- Ni7Mn (R-3m, #166): PBEsol+DMFT largest lasting moment of a d shell in the paramagnet 3.516 μB, largest instantaneous moment of a d shell 3.675 μB
- SnHg4S4Te (R3m, #160): r2SCAN+rVV10 volume 22.7 Å³ per atom
- MnTi2F9 (P-3m1, #164): HSE12 net magnetic moment 0.50 μB per atom
- CrBr2 (C2/m): EV93 calculated band gap 0.75 eV
- WCoCu4 (F-43m): PBEsol+SOC net magnetic moment 0.11 μB per atom
- InSnSb (Cm): r2SCAN meta-GGA density of states within about 0.4 eV of the Fermi level 0.407 states/eV per atom
- BaSeP2O8 (C2/m, #12), -3% biaxial strain parallel to (001): r2SCAN meta-GGA energy relative to the unstrained cell 13.30 meV/atom, mean in-plane stress, positive in tension -4.915 GPa
- Co2GdGe2 (I4/mmm, #139), strained +1.5% in shear between [001] and [100]: DFT (PBEsol) calculated band gap 0.00 eV
- Cr5VTa4 (P4/mmm, #123): MACE-MPA-0 (machine-learned potential) formation energy -0.02 eV per atom
- Ag7Mn (I4/mmm, #139): r2SCAN meta-GGA (remark: doubtful: it includes the strain energy of another functional's geometry) formation energy 0.04 eV per atom
- Ag2USi2 (I4/mmm, #139): DFT (PBEsol) density of states within about 0.4 eV of the Fermi level 1.411 states/eV per atom, shear modulus (Hill average) 50.12 GPa, Young's modulus (Hill average) 132.6 GPa, largest spin moment on one atom 2.115 μB, Poisson's ratio (Hill average) 0.323, longitudinal speed of sound in a polycrystal 4.464 km/s
- CoPd2K2S4 (Fmmm, #69), without spin polarization: r2SCAN meta-GGA (remark: doubtful: it includes the strain energy of another functional's geometry) energy relative to the ferromagnetic start 585.9 meV per Co atom
- CrMn2Te6 (C2/m, #12): rev-vdW-DF2 density of states within about 0.2 eV of the Fermi level 0.470 states/eV per atom, spin polarisation near the Fermi level 18.72 %, largest spin moment on one atom 3.042 μB
- C22H14N2O2S (C2/c), -0.8% biaxial strain in the (100) plane: r2SCAN+D3(BJ) energy relative to the unstrained cell 0.076 meV/atom, mean in-plane stress, positive in tension -0.151 GPa
- delta-GaSe (P63mc, #186): PET-OMAD-S+D3(BJ) (machine-learned potential) volume 22.9 Å³ per atom [experimental value: volume = 24.41 Å³/atom (diffraction)]
- CaPb2Se3 (I4/mmm): DFT (PBEsol) calculated band gap 0.82 eV